Simulation summary

[HISS] HfSSe (C2/m, no. 12), two-dimensional crystal, 1 layer: calculated smallest direct gap = 1.910 eV, reciprocal of the direction-averaged inverse hole effective mass = 0.216 mₑ
[HSE12] CaLaPTe (R3m, no. 160): calculated smallest direct gap = 2.323 eV, reciprocal of the direction-averaged inverse hole effective mass = 0.357 mₑ
[HSE12s] lithium zirconate (Cmmm, no. 65): calculated smallest direct gap = 6.148 eV [measured: Li2ZrO3 (C2/c): smallest direct gap = 5.5 eV (powder, UV-vis diffuse reflectance)]
[mBEEF] LiInSi2O6 pyroxene (001) surface, 5.1 Å film: calculated smallest direct gap = 1.769 eV
[HSE06+D3] ordered Hf0.8Zr0.2S2 (C2/m, no. 12), two-dimensional crystal, 1 layer: calculated smallest direct gap = 2.073 eV
[HISS+SOC] Pb3Zn2S2Te3 (Cm, no. 8): calculated smallest direct gap = 1.268 eV
[rev-vdW-DF2] CdAt2 (P-3m1, no. 164), two-dimensional crystal, 2 layers: calculated smallest direct gap = 1.549 eV
[DFT-PBEsol] MgZnO2 (P4/nmm): calculated smallest direct gap = 3.021 eV [measured: MgZnO2 (alloy, P63mc): band gap = 4.5 eV (film)]